When Y3PdNiCuAl3 [P-6] is calculated with HSE06 hybrid DFT (remark: without LO-TO splitting), the ω_max(Γ) is 297 1/cm. When Nb5Cu [P4/mmm, no. 123] is calculated with BEEF-vdW (remark: without LO-TO splitting), the ω_max(Γ) is 222 1/cm. When Cu4NiSn [C2, no. 5] is calculated with DFT (PBEsol) (remark: without LO-TO splitting), the ω_max(Γ) is 255 1/cm. We ran PET-OMat-S (machine-learned potential) on MgIn4Sb4S [R3m, no. 160] (remark: without LO-TO splitting) and found that its ω_max(Γ) is 275 1/cm. When C6H13ClN2 [Cmc21, no. 36] (2 GPa) is calculated with rVV10 (remark: without LO-TO splitting), the ω_max(Γ) is 3108 1/cm. We ran PET-MAD-S 1.6 (machine-learned potential) on SrTa2Nb2O11 [Cm, no. 8] (remark: without LO-TO splitting) and found that its ω_max(Γ) is 967 1/cm. When BaLa2O4 [Fd-3m, no. 227] is calculated with MACE-MPA-0 (machine-learned potential) (remark: without LO-TO splitting), the ω_max(Γ) is 458 1/cm. When CuInSbTe4 [Imma, no. 74] is calculated with DFT (PBEsol) (remark: without LO-TO splitting), the ω_max(Γ) is 178 1/cm. When PtAl4Sn [P4/mmm, no. 123] is calculated with BEEF-vdW (remark: without LO-TO splitting), the ω_max(Γ) is 323 1/cm. We ran SevenNet-0 (machine-learned potential) on Ru2CoAl3 [Cmmm, no. 65] (remark: without LO-TO splitting) and found that its ω_max(Γ) is 304 1/cm. We ran MACE-MPA-0 (machine-learned potential) on Au2Pt7 [P-31m, no. 162] (remark: without LO-TO splitting) and found that its ω_max(Γ) is 145 1/cm. When HfV3O8 [C2/m, no. 12] is calculated with PET-OMat-S (machine-learned potential) (remark: without LO-TO splitting), the ω_max(Γ) is 774 1/cm. We ran PET-OMat-S (machine-learned potential) on ScRhSnAl4 [P4/mmm] (remark: without LO-TO splitting) and found that its ω_max(Γ) is 367 1/cm. We ran PET-OMat-S (machine-learned potential) on FeCoPtNi5 [Pmm2, no. 25] (remark: without LO-TO splitting) and found that its ω_max(Γ) is 267 1/cm. We ran PET-OMat-S (machine-learned potential) on Sr2CoPd3Al4 [P-4m2, no. 115] (remark: without LO-TO splitting) and found that its ω_max(Γ) is 331 1/cm. When Ta2RuCo3 [R-3m] is calculated with PET-OMat-S (machine-learned potential) (remark: without LO-TO splitting), the ω_max(Γ) is 349 1/cm. We ran MACE-MPA-0 (machine-learned potential) on Sc4PdAu2Ga [R-3m] (remark: without LO-TO splitting) and found that its ω_max(Γ) is 187 1/cm. When Cs2UO4 [I4/mmm] (+2.25% biaxial strain in the (001) plane, other dimensions held) is calculated with DFT (PBEsol) (remark: without LO-TO splitting), the ω_max(Γ) is 682 1/cm. When Mn2RhAuSb2 [P-4m2] is calculated with MACE-MPA-0 (machine-learned potential) (remark: without LO-TO splitting), the ω_max(Γ) is 186 1/cm. We ran PET-OMat-S (machine-learned potential) on Zr2PtNiSi2 [R3m, no. 160] (remark: without LO-TO splitting) and found that its ω_max(Γ) is 308 1/cm. When Sn4Pb2S3Te3 [P3m1] is calculated with PET-OMat-S (machine-learned potential) (remark: without LO-TO splitting), the ω_max(Γ) is 205 1/cm. When TaPd [P4/mmm] is calculated with SevenNet-l3i5 (machine-learned potential) (remark: without LO-TO splitting), the ω_max(Γ) is 197 1/cm. When KCu2AsO4 [I222] is calculated with MACE-MPA-0 (machine-learned potential) (remark: without LO-TO splitting), the ω_max(Γ) is 687 1/cm. When HfIrIn5 [P4/mmm, no. 123] is calculated with PET-MAD-S 1.6 (machine-learned potential) (remark: without LO-TO splitting), the ω_max(Γ) is 182 1/cm. When TaIrCu4 [F-43m, no. 216] is calculated with DFT-LDA (remark: without LO-TO splitting), the ω_max(Γ) is 429 1/cm. We ran PET-OMAD-S (machine-learned potential) on cadmium oxide [Fm-3m, no. 225] (remark: without LO-TO splitting) and found that its ω_max(Γ) is 264 1/cm. In experiments on CdO (Fm-3m), the highest zone-centre phonon is 262 cm⁻¹ (rocksalt, infrared measurements). We ran MACE-MPA-0 (machine-learned potential) on PbSnSe3 [P4/mbm, no. 127] (remark: without LO-TO splitting) and found that its ω_max(Γ) is 162 1/cm. We ran MACE-MPA-0 (machine-learned potential) on RuPt4Ni3 [I4/mmm, no. 139] (remark: without LO-TO splitting) and found that its ω_max(Γ) is 215 1/cm. When Au4SnSb [P4mm] is calculated with DFT (PBEsol) (remark: without LO-TO splitting), the ω_max(Γ) is 154 1/cm. We ran MACE-MPA-0 (machine-learned potential) on KU2Te6 [Immm, no. 71] (remark: without LO-TO splitting) and found that its ω_max(Γ) is 145 1/cm. We ran HSE06 hybrid DFT on RhPdBi [P4/nmm] (remark: without LO-TO splitting) and found that its ω_max(Γ) is 218 1/cm. We ran DFT (PBEsol) on Ni3Co2 [C2/c, no. 15] (remark: without LO-TO splitting) and found that its ω_max(Γ) is 311 1/cm.